Computed values

MS1 predicts that Al1 As4 B1 Ga1 In1 (space group Pm) has a volume per atom of 21.8 Å³/atom. GGA-PBEsol predicts that Mg1 N1 O1 Sc1 (space group Pmma) has a volume per atom of 12.2 Å³/atom. GGA-PBEsol gives Ca2 F2 S1 (space group I4/mmm) a volume per atom of 16.1 Å³/atom. GFN1-xTB (tight binding) predicts that Cu (space group Fm-3m) (+0.5% biaxial strain in the (110) plane) has a volume per atom of 14.0 Å³/atom. Measurements on unstrained Cu (Fm-3m) find a volume of 11.81 Å³/atom (diffraction). HSE06 predicts that Ca2 La1 Se3 (space group Immm) has a volume per atom of 26.8 Å³/atom. LDA predicts that Ba2 Na1 O4 Sc1 (space group P4/mmm) has a volume per atom of 17.7 Å³/atom. BEEF-vdW predicts that Al1 Cu4 Zn1 (space group C2/m) (-0.75% biaxial strain in the (100) plane) has a volume per atom of 12.9 Å³/atom. rVV10 predicts that F (space group Cmce) (at 3 GPa) has a volume per atom of 11.3 Å³/atom. MACE-MPA-0+D3(BJ) (machine-learned potential) predicts that As1 Ca2 P1 S6 (space group R3) (-1% biaxial strain in the (0001) plane) has a volume per atom of 22.7 Å³/atom. HISS predicts that Pb5Se4Te (space group C2/m) (+1.5% uniaxial strain along [001]) has a volume per atom of 30.2 Å³/atom. r²SCAN gives Li5 Na1 O6 (space group Cm) a volume per atom of 9.4 Å³/atom. PET-OMAD-S (machine-learned potential) gives ordered Si0.5Sn0.5 (space group Pmma) (+3.6% biaxial strain in the (001) plane) a volume per atom of 27.5 Å³/atom. BLYP predicts that D03 Cu3Al has a volume per atom of 13.1 Å³/atom. optB88-vdW predicts that 3R graphite (C) has a volume per atom of 8.8 Å³/atom. Experimentally, it has a volume of 8.74 Å³/atom (diffraction). HSE06 predicts that ordered Cd0.2Hg0.8Se0.6Te0.4 (space group Cm) has a volume per atom of 31.7 Å³/atom. r2SCAN+rVV10 gives In1 S1 Sb1 Se2 (space group P3m1) a volume per atom of 25.4 Å³/atom.